DFT results

Crystal, Symmetry, System, Method, Remark, Net magnetic moment [μB/atom], observed
Ag3 Fe2 Mn1 O6, No. 164, -, PBE+U, -, 0.00, -
Fe1 Ni2 Pt1, No. 10, -, DFT-PBEsol, -, 1.16, -
colquiriite-type LiSrCrF6, -, -, PBE+U, -, 0.33, -
Co1 Ti1, No. 221, at 8 GPa, DFT (r2SCAN), doubtful, 0.45, -
Fe7 Pt1, No. 229, -, LAK, -, 2.55, -
NiCoO2, R-3m, on the lattice of PtCoO2, DFT-PBE, -, 0.00, -
EuPd2, Fd-3m, -, DFT-PBEsol, -, 2.32, "net moment 2.33 μB/atom (by magnetisation measurements, on a single crystal)"
alabandite (manganous sulfide), -, ε_biax = +1.2% in the (001) plane, DFT-PBE, not the ground state, 2.29, -
Co1 Fe2 V1, No. 123, "+1.5% strain along the [100] axis, no transverse cell relaxation", DFT (LDA), doubtful, 1.08, -
Hf1 Se4 V1, No. 14, -, DFT-PBE, -, 0.18, -
Mo1 Te4 V1, No. 187, ε_biax = -0.75% in the (0001) plane, DFT (r2SCAN), -, 0.17, -
Ba2LuRuO6, Fm-3m, -, DFT-PBEsol, not the ground state; doubtful: the smearing may have much effect on the result, 0.29, -
Mo1 S1 Se1 Te2 V1, No. 156, -, SCAN, -, 0.15, -
F3 O4 Pt3 V1, No. 146, -, DFT (r2SCAN), -, 0.00, -
Co8 Fe3 Pd1, No. 10, -, DFT-PBEsol, -, 1.72, -
Ag1 Co1 Fe1 Pb1, No. 216, -, DFT (r2SCAN), -, 1.24, -
NbVO4, P2/m, -, DFT-PBE, not the ground state, 0.00, -
HfVTe4, -, sheet, PW91, -, 0.24, -
Al1 Ni6 Ru1, No. 123, -, DFT-PBE, -, 0.46, -
Rh4CoAl3, P3m1, -, DFT-PBE, -, 0.13, -
Mn2RhCo, Fm-3m, -, DFT-PBE, -, 2.01, -
Ni7 Pd1, No. 10, -, DFT-PBEsol, -, 0.59, -
CrTaTe4, -, sheet, WC, -, 0.44, -
titanium(II) fluoride (TiF2), No. 225, -, DFT (LDA), -, 0.67, -